## Cu₂SnTe₃ in Cm
r2SCAN results
volume: 28.7 Å³/atom

## ScRh₂PtB in P2/m, zinc at the platinum position, 1 in every 6 substituted
PET-OMAD-S (machine-learned potential) results
substitution energy: 1.41 eV

## Mg₂SiO₄ (dimagnesium silicate) in Fddd
r2SCAN results
volume: 10.4 Å³/atom
measured: Mg2SiO4 (Pnma): volume = 10.31 Å³/atom (77 K, diffraction)

## FeRh₄Si₂ in R3̄m, (0001) surface plane, 19.9 Å slab
PBEsol results
net moment: 0.61 μB/atom

## Zr₂NiPdBi₂ in Pmm2
r²SCAN+D3(BJ) results
density: 9.221 g/cm³
mean distance to the nearest neighbour: 2.688 Å
mean distance from Ni to its 9 nearest neighbours: 2.714 Å
mean distance from Pd to its 9 nearest neighbours: 2.729 Å

## HfZr₃CN₃ in P4mm, neutral zirconium antisite on the hafnium site, 32 atoms per supercell
LDA results
density of states within about 0.4 eV of the Fermi level: 0.297 states/eV per atom

## In₆As₅Sb in C2, neutral antimony antisite on the indium site (site 2 of 3), 36-site supercell, all Δμ = 0 relative to the elemental phases
HSE06 results
remark: doubtful: it includes the strain energy of another functional's geometry
defect formation energy: 1.93 eV

## MnGa3 in Fmmm
PBEsol results
volume: 13.9 Å³/atom

## Ca₁₂Sn₃SiO₄ in Im3̄m
MACE-MPA-0 (machine-learned potential) results
bulk modulus: 60 GPa

## VMoC in P3m1, (11-20) surface, 5.9 Å film
r²SCAN+SOC results
density of states within about 0.2 eV of the Fermi level: 0.842 states/eV per atom

## MnFe4Ni5 in P4/m
MACE-MPA-0 (machine-learned potential) results
shear modulus (Hill average): 89.28 GPa
Young's modulus (Hill average): 227.9 GPa
elastic constant C11: 248.7 GPa
elastic constant C12: 108.9 GPa
elastic constant C13: 130.4 GPa
elastic constant C33: 307.4 GPa

## YPtP in P6̄m2, hafnium at the yttrium position, 1 in every 12 substituted
PBEsol results
density of states within about 0.4 eV of the Fermi level: 0.391 states/eV per atom

## MgYAu₂ in Fm3̄m, indium at the magnesium position, 1 in every 8 substituted
BLYP results
density of states within about 0.4 eV of the Fermi level: 0.528 states/eV per atom

## tetragonal scheelite lutetium orthoniobate, (001) surface plane, 10.7 Å slab
r2SCAN results
ionization energy: 7.66 eV

## In₆N₃PAs₂ in Cm
r2SCAN results
remark: doubtful: the k-points may have missed a band edge, or a crossing of bands
calculated gap between filled and empty levels: 0.038 eV

## Ir₂Ni in I4/mmm
PBEsol+DMFT results
largest lasting moment of a d shell in the paramagnet: 0.113 μB
largest instantaneous moment of a d shell: 1.060 μB
mass enhancement of the quasiparticles: 1.172

## BaIr₂B₂ in I4/mmm
PET-OMat-S (machine-learned potential) results
energy of formation: -0.49 eV/atom

## PbSnSSe in P2/m, bismuth at the lead position (next to 4 S and 2 Se), 1 in every 8 substituted
BLYP results
remark: doubtful: it includes the strain energy of another functional's geometry
substitution energy: 0.93 eV

## PuO2 in Fm-3m, neutral O interstitial, 24-atom cell
LDA+U results
net spin moment of the cell: 30 μB
largest spin moment on one atom: 4.325 μB

## IrPtTe₆ in R3̄, iron at the iridium position, 1 in every 4 substituted
optB88-vdW results
density of states within about 0.4 eV of the Fermi level: 0.452 states/eV per atom

## CuGaCl2I2 in P1, Se substituting for Cl (site 1 of 2), 1 in 12
HSE06 results
substitution energy: 1.84 eV

## MgCd₃S₂Se₂ in R3m, neutral cadmium vacancy (next to 4 Se), 32-site supercell, all Δμ = 0 relative to the elemental phases
PBEsol results
remark: doubtful
defect formation energy: 3.23 eV

## Cu3VSe4 in P-43m
PBEsol results
energy of formation: -0.46 eV/atom

## CsKO in C2/m
r2SCAN results
remark: doubtful: it relaxed to a cell whose proportions differ from the given one's by over 8%; without LO-TO splitting
top optical phonon: 300 cm-1

## V₃W in Fm3̄m, neutral vanadium vacancy (next to 8 V), 32 atoms per supercell
r²SCAN+SOC results
density of states within about 0.4 eV of the Fermi level: 1.306 states/eV per atom

## Ca₂Ir₂InSn₃ in Cm, (010) surface plane, 10.8 Å slab
r²SCAN+D3(BJ)-ATM results
calculated band gap: 0.00 eV

## wurtzite aluminium arsenide
LDA results
hole mass (harmonic mean over directions): 0.294 m_e

## Tl₂TeCl₂Br₄ in C2/m, indium at the thallium position, 1 in every 8 substituted
PBEsol results
substitution energy: 0.45 eV

## V₃BC in Cmcm
PBEsol results
volume: 9.9 Å³/atom

## MoIr₂Al₈ in Immm, neutral aluminum antisite on the iridium site, 44-site supercell, all Δμ = 0 relative to the elemental phases
r2SCAN results
defect formation energy: 4.44 eV

## Ba₂V₃O₉ in P2₁, hafnium at the vanadium position (site 3 of 3), 1 in every 6 substituted
r²SCAN+rVV10 results
remark: doubtful: differences from other cells or methods may come from unequal k-meshes, smearings or other settings
largest spin moment on one atom: 0.830 μB

## InAl₃Sb₄ in Cm, (010) surface plane, 11.1 Å slab
PET-OMat-S (machine-learned potential) results
surface energy: 0.48 J/m2